DFT results

CAM-B3LYP run on ordered Sr₃Si₀.₇₅Ge₀.₂₅O (space group Pm), under uniaxial strain of -1.5% in the [001] direction finished: calculated smallest direct gap = 3.079 eV
HSE06+D3(BJ) run on ClSe₂ (space group C2/m) finished: calculated smallest direct gap = 1.737 eV
GW (G0W0 from HSE06) run on BiGaHf₂Ni₂ (space group P4̄m2) finished: calculated smallest direct gap = 0.728 eV
r2SCAN run on Ag₂GaSbTe₄ (space group C2) finished: calculated smallest direct gap = 0.974 eV
M06 run on inverse perovskite Ba₃GeO (space group Pnma) finished: calculated smallest direct gap = 1.210 eV; vs experiment: optical gap = 0.58 eV (at an unstated temperature, by diffuse reflectance, on a polycrystal)
GW (G0W0 from r²SCAN) run on ordered Cu₂ZrTe₂.₅S₀.₅ (space group Cm), under biaxial strain of +3% in the (001) plane finished: calculated smallest direct gap = 0.909 eV
HSE06 run on Bi2WO6 (space group Aea2), -4.5% biaxial strain in the (001) plane finished: calculated smallest direct gap = 3.246 eV, energy relative to the unstrained cell = 35.59 meV/atom, mean in-plane stress, positive in tension = -9.620 GPa
HSE06 run on Cd₂Ga₂O₅ (space group R3m), [0001], [112̄0] shear strain component = +5.4% finished: calculated smallest direct gap = 1.324 eV